Zr4Cd2Pb [Cmmm] by r²SCAN → average volume per atom 22.2 Å³ per atom
RbVF$_4$ [No. 127] by r²SCAN+U (remark: the magnetic order is undecided) → largest atomic magnetic moment 1.52 Bohr magnetons, saturation magnetization 0.25 T, E(lowest non-FM order) − E(FM) 0.0 meV per magnetic atom
LiBeSb [No. 216] by r²SCAN → average volume per atom 17.0 Å³ per atom; vs experiment: LiBeSb (P63mc): volume = 16.78 Å³/atom (diffraction)
Li4Mn2P3 [C222] by r²SCAN → density 2.63 g/cm³, energy above the convex hull of competing phases 39 meV/atom, cohesive energy 3.27 eV/atom, DOS at E$_F$ 0.21 per eV per atom